Crystal & Space group & Functional & Cell volume per atom [A^3/atom] & observed \\
\hline
IrI3 & C2/m & r²SCAN+rVV10 & 32.8 & - \\
MgI2·2H2O & C2/m & rev-vdW-DF2 & 17.5 & - \\
HgCrF₈ & Cmmm & r²SCAN+rVV10 & 13.0 & - \\
KIBr₂Cl₂ & I-42m & r²SCAN+rVV10 & 33.2 & - \\
Pb₂CdO₂I₂ & C2/m & r²SCAN+rVV10 & 25.4 & - \\
RaSr₃ & P6₃/mmc & GGA-PBEsol & 55.3 & - \\
BaAlGeH & P3m1 & r2SCAN meta-GGA & 21.5 & volume = 21.32 Å³/atom (300 K, diffraction) \\
Na₂TeO₃ & Cc & r2SCAN meta-GGA & 14.7 & Na2TeO3 (P21/c): volume = 14.67 Å³/atom (diffraction) \\
ThPtBi & F-43m & GGA-PBEsol & 26.8 & - \\
PbSn₂O₆ & Cm & r2SCAN meta-GGA & 13.4 & - \\
YbBiSb & Cmcm & GGA-PBE & 28.9 & - \\
Au₂Pb₃Bi & P-4m2 & r2SCAN meta-GGA & 28.4 & - \\
MgBe3Ge2O8 & P3 & r²SCAN+rVV10 & 14.0 & - \\
SrTe₂ & P4/nmm & r²SCAN+rVV10 & 33.2 & - \\
HfTaSe₄ & P2/m & optB86b-vdW & 23.1 & - \\
NbCO4 & Cmm2 & GGA-PBE & 15.9 & - \\
KLiF2 & Pnma & r2SCAN meta-GGA & 14.1 & - \\
Bi₅CuS₈ & C2/m & r²SCAN+rVV10 & 24.2 & - \\
Cs3Au3Sb2 & R-3m & r2SCAN meta-GGA & 37.7 & - \\
Cs₂TiN₂ & Ibam & r²SCAN+rVV10 & 24.3 & - \\
Ca₂PtZn & Fm-3m & r2SCAN meta-GGA & 22.1 & - \\
double perovskite Ba₂HoSbO₆ & - & r2SCAN meta-GGA & 14.9 & - \\
Hf₂MoSi₂ & P4/mbm & r2SCAN meta-GGA & 16.6 & - \\
KTaSiO₅ & Cm & PBE0 & 14.0 & - \\
LiMg₃In₂ & P4/mmm & r2SCAN meta-GGA & 21.8 & - \\
spinel-type HgAl₂Se₄ & - & r²SCAN+rVV10 & 22.8 & HgAl2Se4 (I-4): volume = 24.99 Å³/atom (diffraction) \\
BaSbH & Imm2 & r²SCAN+rVV10 & 29.6 & - \\
Li₂Pt₂H₃ & Pmmm & r2SCAN meta-GGA & 9.1 & - \\
AcVO₄ & I4₁/amd & r2SCAN meta-GGA & 16.3 & - \\
Yb4MgRh6Sb6 & Im-3m & r2SCAN meta-GGA & 20.5 & - \\
Ba₂CaF₆ & I4/mmm & r2SCAN meta-GGA & 17.6 & - \\
Mg₂Zn₃Si₄As₉ & C2 & r2SCAN meta-GGA & 22.4 & - \\